Computed values

formula & symmetry & case & measured & functional & remark & result \\
\hline
orthorhombic magnesium germanium nitride(210) surface & Pna2$_1$, no. 33 & - & - & DFT (r2SCAN) & may be polar & surface energy γ 2.05 J/m2 \\
SnAl$_6$Pb$_2$Si$_6$O$_{24}$ & P3, no. 143 & - & - & DFT (r2SCAN) & - & magnetization M 0.00 μ_B/atom \\
Ti$_3$Cu$_2$O$_8$(100) surface & C2/m, no. 12 & - & - & r2SCAN+U+rVV10 & - & surface energy γ 0.71 J/m2 \\
Zr3TiO8 & I-42m & - & - & DFT (r2SCAN) & - & mean atomic volume 11.1 Å³ per atom \\
Mn$_2$C & I4/m, no. 87 & - & - & DFT (r2SCAN) & - & mass density 5.72 g/cm³; energy relative to competing phases 197 meV atom⁻¹; E$_{coh}$ 4.57 eV atom⁻¹; electronic DOS g(E$_F$) 0.44 per eV per atom \\
CuZnGa$_2$AlNH$_3$Se$_5$S & Pmn2$_1$, no. 31 & - & - & rev-vdW-DF2 & - & magnetization M 0.00 μ_B/atom \\
Sn$_2$HfO$_4$ & P4$_2$/mbc, no. 135 & - & - & DFT (r2SCAN) & - & shear elastic modulus 21 GPa; elastic modulus 56 GPa \\
Ir$_4$Cu$_4$BiBa$_7$O$_{24}$ & P$\bar{4}$, no. 81 & - & - & r2SCAN+U & - & shear elastic modulus 53 GPa; elastic modulus 137 GPa \\
Al$_8$InNa$_6$Rb$_{17}$F$_{48}$ & R3m, no. 160 & - & - & DFT (r2SCAN) & - & mass density 3.89 g/cm³; energy relative to competing phases 29 meV atom⁻¹; E$_{coh}$ 4.55 eV atom⁻¹ \\
BaFeO4 & Pnma & - & - & r2SCAN+rVV10 & - & bulk modulus B 60 GPa \\
TcSn$_{16}$Zr$_6$CeO$_{48}$ & C2/m, no. 12 & - & - & DFT (r2SCAN) & - & E$_{form}$ -2.29 eV atom⁻¹ \\
Hf9Zr12N22 & R-3m & - & - & DFT (r2SCAN) & - & magnetization M 0.00 μ_B/atom \\
PtSi (platinum silicide) & I4/mmm, no. 139 & - & PtSi (Pnma): volume 14.95 Å³/atom (diffraction) & DFT (r2SCAN) & - & mean atomic volume 19.7 Å³ per atom \\
WV$_2$C$_3$(150) surface & Immm, no. 71 & - & - & DFT (r2SCAN) & - & work function φ 4.24 eV \\
ThPd$_5$AgLaS$_8$ & Pmm2, no. 25 & - & - & DFT-PBEsol & - & magnetization M 0.00 μ_B/atom \\
AlTl$_4$Br$_3$Cl$_4$ & P6$_3$, no. 173 & - & - & r2SCAN+rVV10 & - & mass density 5.36 g/cm³; energy relative to competing phases 32 meV atom⁻¹; E$_{coh}$ 3.20 eV atom⁻¹ \\
SnSO4 & Pnma & - & - & hybrid DFT (HSE06) & - & calculated band gap E$_g$ 5.47 eV \\
zinc aluminate spinel & Fd$\bar{3}$m, no. 227 & - & - & an optimally tuned hybrid (PBE-based, with a spin-orbit correction) & - & calculated band gap indirectness (E$_{dir}$ − E$_g$) from the optimally tuned hybrid 0.00 eV \\
PuB$_6$O$_{12}$ & R$\bar{3}$, no. 148 & - & - & r2SCAN+rVV10 & the magnetic order is undecided & magnetization M 0.11 μ_B/atom \\
CuY$_2$CsSe$_4$ & Cmcm, no. 63 & - & - & r2SCAN+rVV10 & - & shear elastic modulus 29 GPa; elastic modulus 73 GPa \\
IrW(100) surface & Pnma, no. 62 & - & - & DFT (r2SCAN) & - & surface energy γ 3.11 J/m2 \\
scheelite-type strontium chromate & - & - & SrCrO4 (P21/c): band gap 2.44 eV (powder, UV-visible diffuse reflectance) & hybrid DFT (HSE06) & - & calculated band gap E$_g$ 3.85 eV \\
Zr$_3$Ge$_2$AsSeS$_2$ & P$\bar{4}$m2, no. 115 & - & - & DFT (r2SCAN) & - & magnetization M 0.00 μ_B/atom \\
CaO3 & Aea2 & - & - & hybrid DFT (HSE06) & - & calculated minimum vertical gap between the valence and conduction bands 4.67 eV \\
V$_4$CsO$_{10}$ & C2/m, no. 12 & - & - & DFT (r2SCAN) & the magnetic order is undecided & highest magnetic moment on any atom 0.24 μB; spontaneous magnetization 0.00 T; Fermi-level spin polarization magnitude 0.00 %; magnetic energy difference ΔE = E$_{other}$ − E$_{FM}$ (lowest-energy other order) -1 meV per magnetic atom \\
In$_8$Cd$_8$Ag$_5$Li$_3$S$_{24}$ & P2, no. 3 & - & - & DFT (r2SCAN) & - & mean atomic volume 24.5 Å³ per atom \\
C1b RhMnSb & - & - & - & DFT (r2SCAN) & - & mass density 8.18 g/cm³; energy relative to competing phases 27 meV atom⁻¹; E$_{coh}$ 4.20 eV atom⁻¹; electronic DOS g(E$_F$) 0.58 per eV per atom \\
Sn$_2$MgCa$_2$Li$_2$Te$_6$ & R3m, no. 160 & - & - & DFT (r2SCAN) & - & high-frequency dielectric constant ε$_∞$ (r2SCAN) 9.54 \\
MoY$_7$Si$_8$O$_{28}$ & P1, no. 1 & - & - & DFT (r2SCAN) & - & shear elastic modulus 63 GPa; elastic modulus 160 GPa \\
Ir$_{12}$Co$_{12}$Mn$_2$B(11$\bar{2}$0) surface & P3, no. 143 & - & - & DFT (r2SCAN) & - & surface energy γ 2.44 J/m2 \\
Mo$_2$RhO$_6$(101) surface & P4$_2$/mnm, no. 136 & - & - & DFT (r2SCAN) & - & surface energy γ 0.89 J/m2 \\
LaBi2CuO4Br2 & C222 & (010) surface & - & the study of adsorption in HSE06+D4 (starting from r2SCAN's structures) & - & energy of adsorption of CO from the D4-corrected HSE06 hybrid functional -0.85 eV \\